DFT results

TaMoC2 (space group R-3m) by DFT (PBE) → average volume per atom 11 Å3/atom
AlCd2 (space group I4/mmm, #139) by DFT (r2SCAN) → average volume per atom 21 Å3/atom
Ag3Au3Sb2 (space group R3m), at 16 GPa by PET-OMat-S (machine-learned potential) → average volume per atom 18 Å3/atom
Sn2CGe (space group R3m, #160) by DFT (PBE) → average volume per atom 23 Å3/atom
CoPt3Ni2 (space group C2/m) by SevenNet-l3i5 (machine-learned potential) → average volume per atom 14 Å3/atom
Li3Cu4NbO8 (space group C2/m, #12), +1.2% axial strain in the [001] direction by MACE-MPA-0 (machine-learned potential) → average volume per atom 10 Å3/atom
θ-tantalum nitride (space group P-6m2, #187) by CHGNet 0.3.0 (machine-learned potential) → average volume per atom 11 Å3/atom; vs experimental value: volume 10.78 Å³/atom (diffraction)
Ta2NbC3 (space group Immm, #71) by DFT (PBEsol) → average volume per atom 11 Å3/atom
BaCuF4 (space group Cmc21, #36), -1% axial strain in the [001] direction by DFT (PBEsol) → average volume per atom 14 Å3/atom; vs experimental value: unstrained BaCuF4 (Cmc21): volume 14.46 Å³/atom (diffraction)
ScZnInO4 (space group R3m, #160), -0.8% axial strain in the [11-20] direction by DFT (PBEsol) → average volume per atom 13 Å3/atom
beta-tridymite silica, P = 4 GPa by rSCAN → average volume per atom 16 Å3/atom; vs experimental value: SiO2 (P63/mmc) at ambient pressure: volume 15.23 Å³/atom (diffraction)
ZrTi7N4 (space group Cm, #8) by PW91 → average volume per atom 13 Å3/atom
defect chalcopyrite cadmium indium telluride by DFT (PBE) → average volume per atom 38 Å3/atom; vs experimental value: volume 34.10 Å³/atom (diffraction)
MnPt2CoB2 (space group Cm, #8), biaxially strained by +2.4% in the (001) plane by SevenNet-l3i5 (machine-learned potential) → average volume per atom 11 Å3/atom
FeNi2ZnAl2 (space group Pm, #6), +1% axial strain in the [001] direction by PET-OMat-S (machine-learned potential) → average volume per atom 12 Å3/atom
Pt3PdGe2Si2 (space group Pm, #6) by PET-OMat-S (machine-learned potential) → average volume per atom 16 Å3/atom
zinc phosphide (Zn3P2) (space group Pn-3m, #224) by DFT (PBEsol) → average volume per atom 18 Å3/atom; vs experimental value: Zn3P2 (P42/nmc): volume 18.59 Å³/atom (diffraction)
3C-silicon carbide, biaxially strained by -2% in the (001) plane by PBE+D3(BJ) → average volume per atom 10 Å3/atom; vs experimental value: unstrained SiC (F-43m): volume 10.35 Å³/atom (diffraction)
MgZn2O3 (space group Imm2, #44), P = 20 GPa by MACE-MPA-0 (machine-learned potential) → average volume per atom 11 Å3/atom
strontium zirconate (SrZrO3) (space group P4mm, #99) by rigid-ion Morse (force field) (remark: doubtful) → average volume per atom 14 Å3/atom; vs experimental value: SrZrO3 (Pnma): volume 13.79 Å³/atom (diffraction)
Pb2TiSnO6 (space group Pmm2, #25) by DFT (PBEsol) → average volume per atom 13 Å3/atom
Tl3AsS3 (space group R3m, #160), biaxially strained by +2% in the (11-20) plane by PET-OMat-S (machine-learned potential) → average volume per atom 30 Å3/atom; vs experimental value: unstrained Tl3AsS3 (R3m): volume 26.41 Å³/atom (diffraction)
GaAlPSb (space group Pmm2, #25) by PET-OMat-S (machine-learned potential) → average volume per atom 25 Å3/atom
Pb3S2Se (space group P-3m1, #164) by DFT (r2SCAN) → average volume per atom 28 Å3/atom
Na2S (space group Fm-3m), at 4 GPa by PET-MAD-S 1.6 (machine-learned potential) → average volume per atom 21 Å3/atom; vs experimental value: Na2S (Fm-3m) at ambient pressure: volume 23.39 Å³/atom (diffraction)
TiSiP2I2 (space group Pm), at 2 GPa by rev-vdW-DF2 → average volume per atom 23 Å3/atom
Si3C2Sn (space group P3m1, #156), P = 6 GPa by rev-vdW-DF2 → average volume per atom 14 Å3/atom
Li2Ti2CrO7 (space group P21/m) by PBE+U → average volume per atom 11 Å3/atom
titanium dioxide (TiO2) (space group P6422, #181), biaxially strained by -2% in the (0001) plane by GFN1-xTB (tight binding) → average volume per atom 17 Å3/atom; vs experimental value: unstrained TiO2 (P42/mnm): volume 10.40 Å³/atom (diffraction)
TiTaSiGe (space group Pmmm, #47) by PET-OMat-S (machine-learned potential) → average volume per atom 16 Å3/atom
HfZrTi4N6 (space group C2/m, #12), +0.8% axial strain in the [001] direction by SevenNet-0 (machine-learned potential) → average volume per atom 10 Å3/atom
GdPd3 (space group Pm-3m, #221), biaxially strained by -0.8% in the (110) plane by DFT (PBEsol) → average volume per atom 17 Å3/atom; vs experimental value: unstrained GdPd3 (Pm-3m): volume 16.98 Å³/atom (diffraction)